Computed values

AgZn2InSe4 (space group Pm), -2.4% (001) biaxial strain by LDA → lattice constant a 6.601 Å, lattice constant b 3.950 Å, lattice constant c 7.222 Å, density 5.903 g/cm³, mean distance to the nearest neighbour 2.430 Å, shortest distance from In to its first shell of neighbours 2.489 Å
NiZnCr3O8 (space group Cmc21) by PBE+U → lattice constant a 5.927 Å, lattice constant b 10.10 Å, lattice constant c 9.411 Å
4H-Ge (space group P63/mmc), +2.4% (0001) biaxial strain by PBE → lattice constant a 4.171 Å, lattice constant c 13.23 Å, density 4.840 g/cm³, mean distance to the nearest neighbour 2.509 Å, shortest distance from Ge to its first shell of neighbours 2.495 Å, longest distance from Ge to its first shell of neighbours 2.537 Å [experiment: unstrained Ge (4-layer polytype, P63/mmc): a = 3.99, c = 13.107 Å (powder X-ray diffraction refinement); unstrained Ge (diamond cubic, Fd-3m): density 5.323 g/cm³ (293 K)]
Li7Cr5O12 (space group C2/m) by PBE+U → lattice constant a 5.114 Å, lattice constant b 8.770 Å, lattice constant c 9.768 Å, β of the conventional cell 99.50 °
HfZrO4 (space group P-4m2), at p = 6 GPa by PBE → lattice constant a 3.576 Å, lattice constant c 5.168 Å, density 8.383 g/cm³, mean distance to the nearest neighbour 2.070 Å, shortest distance from O to its first shell of neighbours 2.065 Å, longest distance from O to its first shell of neighbours 2.075 Å
NaMnInF6 (space group P321) by PBE+U → lattice constant a 9.492 Å, lattice constant c 4.984 Å
Pb2SSe (space group C2/m), +2% (001) biaxial strain by r2SCAN → lattice constant a 14.54 Å, lattice constant b 4.383 Å, lattice constant c 7.312 Å, density 7.587 g/cm³, mean distance to the nearest neighbour 3.031 Å, shortest distance from S to its first shell of neighbours 3.010 Å
La2YLuO6 (space group Pm), -0.8% (100) biaxial strain by PBE → lattice constant a 6.012 Å, lattice constant b 3.753 Å, lattice constant c 6.598 Å, density 7.112 g/cm³, mean distance to the nearest neighbour 2.268 Å, shortest distance from Lu to its first shell of neighbours 2.186 Å
Hf2VCN2 (space group Imm2), -1.5% (010) biaxial strain by r2SCAN (remark: not the ground state; doubtful) → lattice constant a 3.092 Å, lattice constant b 4.491 Å, lattice constant c 9.256 Å, density 11.58 g/cm³, mean distance to the nearest neighbour 2.146 Å, shortest distance from Hf to its first shell of neighbours 2.163 Å
In (space group Pm-3m) by PBE → lattice constant a 3.069 Å, density 6.596 g/cm³, mean distance to the nearest neighbour 3.069 Å, shortest distance from In to another atom 3.069 Å [experiment: In (A6, I4/mmm): density 7.31 g/cm³ (298 K)]
ZrSi5N8 (space group Pm), -1.6% (100) biaxial strain by PBE → lattice constant a 7.862 Å, lattice constant b 2.956 Å, lattice constant c 7.755 Å, density 3.559 g/cm³, mean distance to the nearest neighbour 1.752 Å, shortest distance from N to its first shell of neighbours 1.686 Å
epsilon-FeSi (space group P213), +1% biaxial strain in the (111) plane by r2SCAN → lattice constant a 4.427 Å, density 6.428 g/cm³, mean distance to the nearest neighbour 2.266 Å, shortest distance from Fe to its first shell of neighbours 2.249 Å, longest distance from Fe to its first shell of neighbours 2.728 Å, strain normal to the (111) plane -0.503 % [experiment: unstrained FeSi (B20, P213): a = 4.517 Å; unstrained FeSi (P213): density 6.1 g/cm³ (300 K)]
TaW2N3 (space group P-62c) by PBE → lattice constant a 5.023 Å, lattice constant c 5.773 Å, density 15.55 g/cm³, mean distance to the nearest neighbour 2.210 Å, shortest distance from Ta to its first shell of neighbours 2.212 Å, longest distance from Ta to its first shell of neighbours 2.212 Å
Ni3Cu3Sn2 (space group Pmm2) by PBE → lattice constant a 4.311 Å, lattice constant b 5.436 Å, lattice constant c 4.678 Å, density 9.152 g/cm³, mean distance to the nearest neighbour 2.614 Å, shortest distance from Cu to its first shell of neighbours 2.554 Å
KLuS2 (space group R-3m), at 1 GPa by PBE → lattice constant a 3.950 Å, lattice constant c 21.89 Å, density 4.685 g/cm³, mean distance to the nearest neighbour 2.822 Å, shortest distance from Lu to its first shell of neighbours 2.710 Å, longest distance from Lu to its first shell of neighbours 2.710 Å [experiment: KLuS2 (α-NaFeO2 type, R-3m) at ambient pressure: a = 3.947, c = 21.79 Å (X-ray diffraction)]
Ru3Rh (space group P-6m2) by PBE → lattice constant a 2.722 Å, lattice constant c 8.628 Å, density 12.18 g/cm³, mean distance to the nearest neighbour 2.650 Å, shortest distance from Rh to its first shell of neighbours 2.707 Å, longest distance from Rh to its first shell of neighbours 2.722 Å
WMoP2As2 (space group Cm), -1% uniaxial deformation along [001] by PBEsol → lattice constant a 11.45 Å, lattice constant b 3.204 Å, lattice constant c 5.078 Å, density 8.763 g/cm³, mean distance to the nearest neighbour 2.350 Å, shortest distance from W to its first shell of neighbours 2.460 Å
Cd2SSe (space group P3m1), +0.75% (0001) biaxial strain by PBEsol → lattice constant a 4.247 Å, lattice constant c 6.835 Å, density 5.224 g/cm³, mean distance to the nearest neighbour 2.561 Å, shortest distance from Cd to its first shell of neighbours 2.532 Å, longest distance from Cd to its first shell of neighbours 2.646 Å
LiAgO (space group C2/c), at p = 2.5 GPa by r2SCAN → lattice constant a 6.736 Å, lattice constant b 7.414 Å, lattice constant c 6.130 Å, density 5.754 g/cm³, mean distance to the nearest neighbour 1.915 Å, mean distance from the Ag site to its 2 nearest neighbours 2.092 Å
NaYF4 (space group R-3m), +1.5% uniaxial strain along [0001] by PBE → lattice constant a 3.934 Å, lattice constant c 19.43 Å, density 3.594 g/cm³, mean distance to the nearest neighbour 2.275 Å, shortest distance from Y to its first shell of neighbours 2.159 Å, longest distance from Y to its first shell of neighbours 2.330 Å [experiment: unstrained NaYF4 (β, fluorite structure, Fm-3m): density 3.87 g/cm³ (298 K)]
tetragonal SiS2 (space group I-42d) by PBE → lattice constant a 5.642 Å, lattice constant c 8.715 Å, density 2.208 g/cm³, mean distance to the nearest neighbour 2.152 Å [experiment: a = 5.42, c = 8.718 Å (X-ray diffraction); SiS2 (Ibam): density 2020 kg/m³ (298 K)]
Ge3Hf3N8 (space group P-6), -1% (0001) biaxial strain by PBEsol → lattice constant a 8.430 Å, lattice constant c 3.273 Å, density 7.135 g/cm³, mean distance to the nearest neighbour 1.898 Å, shortest distance from Hf to its first shell of neighbours 2.001 Å, longest distance from Hf to its first shell of neighbours 2.073 Å
Ba2LaRuO6 (space group P-1), +2% uniaxial deformation along [100] by PBEsol → lattice constant a 6.081 Å, lattice constant b 5.964 Å, lattice constant c 6.036 Å, density 6.618 g/cm³, mean distance to the nearest neighbour 2.148 Å, shortest distance from Ru to its first shell of neighbours 1.954 Å
LuTaO4 (space group P-4m2) by PBEsol → lattice constant a 3.538 Å, lattice constant c 5.297 Å, density 10.51 g/cm³, mean distance to the nearest neighbour 2.073 Å [experiment: LuTaO4 (phase not stated): density 9.75 g/cm³]
layered LiNiO2 (space group R-3m), +1.6% (0001) biaxial strain by PBEsol → lattice constant a 2.903 Å, lattice constant c 13.83 Å, density 4.816 g/cm³, mean distance to the nearest neighbour 1.997 Å, shortest distance from Ni to its first shell of neighbours 1.957 Å, longest distance from Ni to its first shell of neighbours 1.957 Å [experiment: unstrained LiNiO2 (R-3m): density 4.8 g/cm³; unstrained LiNiO2 (α-NaFeO2 type, R-3m): a = 2.878, c = 14.19 Å]
Hf2WTaO8 (space group Cmmm), -2% (001) biaxial strain by LDA → lattice constant a 6.586 Å, lattice constant b 6.726 Å, lattice constant c 6.237 Å, density 10.22 g/cm³, mean distance to the nearest neighbour 2.001 Å, shortest distance from Ta to its first shell of neighbours 1.975 Å
Mn6Ni4Zn3 (space group I-43m) by PBE → lattice constant a 8.837 Å
Hf3NbO8 (space group I-42m) by PBE → lattice constant a 5.084 Å, lattice constant c 10.43 Å, density 9.322 g/cm³, mean distance to the nearest neighbour 2.041 Å, shortest distance from Nb to its first shell of neighbours 1.990 Å, longest distance from Nb to its first shell of neighbours 1.990 Å
AlB2As3 (space group P-3m1), at p = 1.5 GPa by PBE+D3(BJ) → lattice constant a 3.345 Å, lattice constant c 19.54 Å, density 4.793 g/cm³, mean distance to the nearest neighbour 2.073 Å, shortest distance from Al to its first shell of neighbours 2.106 Å, longest distance from Al to its first shell of neighbours 2.106 Å
Cs2LiYCl6 (space group I4/mmm) by r2SCAN → lattice constant a 7.420 Å, lattice constant c 10.49 Å, density 3.302 g/cm³, mean distance to the nearest neighbour 2.834 Å [experiment: Cs2LiYCl6 (Fm-3m): density 3.31 g/cm³]
GeSiCSn (space group P3m1), at 2 GPa by rev-vdW-DF2 → lattice constant a 3.325 Å, lattice constant c 14.99 Å, density 5.355 g/cm³, mean distance to the nearest neighbour 2.166 Å, shortest distance from C to its first shell of neighbours 1.892 Å, longest distance from C to its first shell of neighbours 2.095 Å
ScTaV2Re2 (space group Imm2) by PBEsol → lattice constant a 5.087 Å, lattice constant b 5.153 Å, lattice constant c 7.211 Å, density 12.30 g/cm³, mean distance to the nearest neighbour 2.691 Å, shortest distance from Sc to its first shell of neighbours 2.989 Å